First-principles data

| compound | space group | case | experiment | theory | remark | result |
|---|---|---|---|---|---|---|
| VW2MoSi8 | Cmmm, No. 65 | - | - | SCAN | doubtful: the average over energy may be far from the value at the Fermi level itself, and can even change the other way | electronic DOS in a window of about ±0.4 eV centered on the Fermi energy 0.239 states/eV per atom |
| CaGa2 | R-3m | - | - | r2SCAN meta-GGA | - | mean atomic volume 25 Å3/atom |
| Ti2TaVSi4 | Pmmm | - | - | PET-OMat-S (machine-learned potential) | - | lowest optical phonon frequency at Γ (imaginary shown as negative) -36.80 cm^-1 |
| Li2MgSn | P63/mmc, No. 194 | at the lattice parameters of Li2MgPb | - | DFT (PBEsol) | - | polycrystalline shear modulus in the Voigt-Reuss-Hill approximation 21.94 GPa; Young's modulus (Voigt–Reuss–Hill average) 52.10 GPa; C11 77.52 GPa; C12 26.61 GPa; C13 -1.09 GPa; C33 56.83 GPa |
| 2H-BaMnO3 | P63/mmc | +2% biaxial strain in the (10-10) plane | unstrained BaMnO3 (P63/mmc): volume = 13.54 Å³/atom (diffraction) | SevenNet-0 (machine-learned potential) | not the ground state | mean atomic volume 15 Å3/atom |
| rutile titanium(IV) oxide | - | - | volume = 10.39 Å³/atom (diffraction) | CHGNet 0.3.0 (machine-learned potential) | - | mean atomic volume 11 Å3/atom |
| TiNbCo4 | R-3m, No. 166 | - | - | PET-OMat-S (machine-learned potential) | - | B0 194 GPa |
| WSeS (tungsten sulfide selenide) | - | 2D sheet, uniaxially strained by +0.75% along a shortest lattice vector | - | GFN1-xTB (tight binding) | - | calculated Eg (direct) 2.042 eV |
| rock-salt ScN | Fm-3m | at 15 GPa | - | DFT (PBE) | - | electronic DOS in a window of about ±0.2 eV centered on the Fermi energy 0.027 states/eV per atom |
| ordered TlCl0.5I0.5 | Amm2, No. 38 | -1.6% (001) biaxial strain | - | rev-vdW-DF2 | - | cell length a 4.941 Å; b-axis lattice constant 4.453 Å; lattice constant c 12.59 Å; calculated density 6.848 g/cm³; average nearest-neighbor distance 3.147 Å; distance from iodine to the closest atom in its first coordination shell 3.281 Å |
| Cs2AuCoF6 | Fm-3m, No. 225 | at the lattice parameters of Cs2AgCoF6 | - | DFT (PBE) | - | electronic DOS in a window of about ±0.2 eV centered on the Fermi energy 0.983 states/eV per atom; spin polarization near the Fermi level -70.84 %; maximum atom-resolved spin moment 2.538 Bohr magnetons |
| ordered Ga0.5Al0.5Sb | Cm, No. 8 | - | - | DFT (PBE) | - | calculated Eg (direct) 0.287 eV |
| MoMn3O8 | P2/m, No. 10 | -2% (001) biaxial strain | - | DFT (PBE) | - | d_max from Mn to its first coordination shell 1.957 Å; out-of-plane strain normal to (001) 2.256 % |
| Sr3CdF8 | Pm-3m | - | - | PET-MAD-S 1.6 (machine-learned potential) | - | polycrystalline shear modulus in the Voigt-Reuss-Hill approximation 31.62 GPa; Young's modulus (Voigt–Reuss–Hill average) 83.92 GPa; C11 135.7 GPa; C12 53.48 GPa; C44 26.50 GPa; ν_VRH 0.327 |
| In2O3 (diindium trioxide) | C2/m, No. 12 | uniaxial strain ∥ [001]: +1%, transverse dimensions constant | - | DFT (PBEsol) | - | strain energy Es 0.663 meV per atom; uniaxial tensile stress (negative in compression) 2.032 GPa |
| WMoIrCoCu4 | Amm2, No. 38 | +1% biaxial strain in (001), no Poisson relaxation | - | r2SCAN meta-GGA | - | average nearest-neighbor distance 2.502 Å; distance from molybdenum to the closest atom in its first coordination shell 2.491 Å; d_max from Mo to its first coordination shell 2.751 Å |